Calculated properties

At the r2SCAN, quasi-harmonic to first order level, TiTa3Al3 (space group P-6m2) shows a direction-averaged linear expansion coefficient αL(300 K) computed with the r2SCAN functional of 7.7 ppm/K, an average linear thermal expansion coefficient from 300 to 1000 K calculated with r2SCAN of 8.2 ppm/K, a thermodynamic Gruneisen parameter γth at T = 300 K from the r2SCAN meta-GGA of 1.63 and a constant-volume thermal pressure coefficient at 300 K from the r2SCAN functional of 3.76 MPa/K.
At the PBEsol, with the gap widened to HSE06's level, 2H-molybdenum disulfide (space group P6₃/mmc, no. 194) (carriers: holes) shows an ε∞ (scissor-corrected to the HSE06 gap) of 10.7 and a total (electronic + ionic) dielectric constant with the gap shifted to that of HSE06 of 10.8.
According to r²SCAN, CsFe2GeAs (space group I4mm) has a total magnetic moment per atom of 0.00 μ_B/atom.
According to r²SCAN, CuBO₂ (space group I-4m2, no. 119) has a theoretical density of 5.21 g/cm3, a signed distance to the hull of all other phases (positive above) of 178 meV atom⁻¹ and a cohesive energy of the solid of 5.59 eV per atom.
According to r²SCAN, a (103) slab of Be₂PoSe (space group I-42d, no. 122) has a specific surface energy of 0.54 J/m2.
According to r2SCAN+U, CuZnVO4 (space group R3) has an average volume per atom of 13.4 Å3/atom.
At the r2SCAN+rVV10, with independent particles level, IrTe3 (space group P21/c) (gap: own, wavelength: 365, period: 100, width: 30, height: 150) shows an index of refraction of the film at 365 nm of 3.36 and a film extinction coefficient at 365 nm of 2.85.
At the r²SCAN level, Sn₂₄In₅Sb₅ (space group F-43m, no. 216) shows a total magnetic moment per atom of 0.00 μ_B/atom.
According to r²SCAN, Ga₁₀Sr₄Ge₁₃ (space group I-43m, no. 217) has an E_form of -0.32 eV per atom.
At the r2SCAN+U level, gamma-CoV2O6 (space group P-1) (remark: the magnetic order is undecided) shows a largest atom-resolved magnetic moment of 2.58 μ_B, a net magnetization of 0.35 T and an energy of the lowest non-ferromagnetic order relative to the ferromagnetic state of 0.0 meV per magnetic atom. As measured, CoV2O6 (P-1) has a saturation moment per atom of 0.3222 μB (powder, in a saturating field, 2 K, magnetisation isotherm). As measured, CoV2O6 (C2/m) has an ordered moment of 4.77 μB (for Co, including a large orbital part, at 4 K, by neutron diffraction, on a powder).
According to r²SCAN, a (10-14) slab of Al₂PdCuO₄ (space group R-3m, no. 166) has an E_vac − EF of 4.87 eV.
At the r²SCAN level, CaAs₂O₆ (space group P-31m, no. 162) shows an E_form of -1.94 eV per atom.
According to r2SCAN+rVV10, Pb₂P₃O₁₀ (space group Cm, no. 8) has a computed VBM–CBM gap of 0.00 eV.
According to r²SCAN, Nb₃YO₆ (space group P6₃22, no. 182) has a theoretical density of 6.03 g/cm3, a signed distance to the hull of all other phases (positive above) of -26 meV atom⁻¹ and a cohesive energy of the solid of 7.02 eV per atom.
At the r2SCAN with independent particles and HSE06's gap, where absorption reaches 1 per μm level, In₂CuSe₃Cl (space group Cm, no. 8) shows a photon energy at α = 1 × 10⁴ cm⁻¹ of 1.34 eV.
According to G0W0@r2SCAN, HgSbTeO₆ (space group P312, no. 149) has a G0W0 band narrowing at the Fermi level (r2SCAN starting point) of -9 %, a G0W0 occupied bandwidth (r2SCAN starting point) of 3.00 eV and a Fermi-level renormalisation factor Z from single-shot GW on r²SCAN of 0.61.
At the r²SCAN level, a (121) slab of orthorhombic praseodymium scandate (remark: 4f levels left out) shows an ionisation energy of 6.14 eV.
At the r²SCAN level, Hf7TiO16 (space group P-42m) shows an average volume per atom of 10.9 Å3/atom.
At the Boltzmann equation in r2SCAN level, Zn2GeSe4 (space group I-42m) (temperature: 300) shows a mean κ_lat at T = 300 K obtained by solving the phonon Boltzmann equation with r2SCAN force constants of 6.95 W m-1 K-1, a smallest principal value of the lattice thermal conductivity tensor at 300 K from the Boltzmann transport equation with r²SCAN of 5.64 W m-1 K-1, a ratio of maximum to minimum directional lattice thermal conductivity at 300 K from the Boltzmann transport equation with the r2SCAN functional of 1.70, a r2SCAN Boltzmann-equation mean phonon linewidth relative to frequency at 300 K of 1.00 % and a fractional contribution of intermode tunnelling to κph at T = 300 K from the phonon Boltzmann equation in r2SCAN of 1.00 %.
At the Boltzmann equation in r2SCAN+U level, NiSiO₃ (nickel metasilicate) (space group R-3, no. 148) (temperature: 300) (remark: without scattering by spins) shows an isotropically averaged lattice contribution to the thermal conductivity at 300 K (DFT+U, r2SCAN functional) of 23.3 W m-1 K-1, a r2SCAN+U BTE phonon thermal conductivity κph in the direction of poorest heat conduction at 300 K of 21.37 W m-1 K-1 and a r2SCAN+U Boltzmann-transport phonon thermal conductivity anisotropy factor (highest/lowest direction) at T = 300 K of 1.13.
At the r2SCAN+D4 level, δ-Sb₂Te shows a theoretical density of 6.62 g/cm3, a signed distance to the hull of all other phases (positive above) of 57 meV atom⁻¹ and a density of states at the Fermi level of 0.05 per eV per atom.
According to r2SCAN+rVV10, BiSc₂Te (space group P-6m2, no. 187) has a shear elastic modulus of 40 GPa and a Young's modulus of 101 GPa.
According to r2SCANh, Na₃Ca₄N₉F₈ (space group C2/m, no. 12) has a high-frequency dielectric constant of 2.19, a lowest optical phonon frequency ω_opt(Γ) of 40 cm⁻¹ and a maximum zone-center phonon frequency with LO-TO splitting of 2269 cm⁻¹.
According to GGA-PBEsol, Ta₂BiO₆ (space group P4/mmm, no. 123) has an E_form of -2.34 eV per atom.
At the HSE level, Cd₄Hg₂Rb₂Te₇ (space group P4₂nm, no. 102) shows a computed VBM–CBM gap of 1.74 eV.
According to r2SCAN+rVV10, a (010) slab of SnTi₃O₈ (space group Immm, no. 71) has an ionisation energy of 8.02 eV.
At the HSE level, BaZn2P2 (space group I4/mmm) shows a computed VBM–CBM gap of 0.51 eV.
At the r²SCAN level, GePO₃N (space group P1, no. 1) shows an average volume per atom of 14.1 Å3/atom.
At the r²SCAN level, Hf4Co4SnSb3 (space group P-43m) shows a shear elastic modulus of 69 GPa and a Young's modulus of 181 GPa.
At the r2SCAN+rVV10 level, BiIrSe3 (space group Pnma) shows an E_form of -0.40 eV per atom.
According to r²SCAN, BeP₂ (beryllium diphosphide) (space group C222₁, no. 20) has an average volume per atom of 17.2 Å3/atom.
At the Meep, on r2SCAN with the gap of HSE06 level, Pt₂KO₃ (space group R-3m, no. 166) shows a WGP extinction ratio at 193 nm of 21.9 dB and a wire-grid polarizer transmittance at 193 nm of 29 %.